Calculated properties

formula	symmetry	case	experiment	method	volume [Å³ per atom]
monoclinic SiGe5N8	Pm	+0.75% axial strain in the [001] direction	-	r²SCAN+D3(BJ)-ATM	12.0
rhombohedral In3GaO6	R3	-	-	MACE-MPA-0 (machine-learned potential)	12.3
hexagonal GeSb4Te7	-	-	-	r²SCAN+rVV10	31.7
trigonal Ag2CeAs2	P-3m1	-	-	PET-OMat-S (machine-learned potential)	22.3
monoclinic ZrSi4CGe4	Cm	-	-	DFT-PBEsol	19.2
trigonal Cd2HgZn3Te6	P3m1	ordering with P3m1 symmetry, 10% of pairs unlike	-	Stillinger-Weber (force field)	31.0
chalcopyrite CuInSe2	I-42d	-	volume 24.30 Å³/atom (293 K, diffraction)	MACE-MPA-0+D3(BJ) (machine-learned potential)	24.4
orthorhombic ZnGeN2	Ima2	at a pressure of 5 GPa	ZnGeN2 (Pna21) at ambient pressure: volume 11.40 Å³/atom (diffraction)	PET-OMat-S (machine-learned potential)	13.0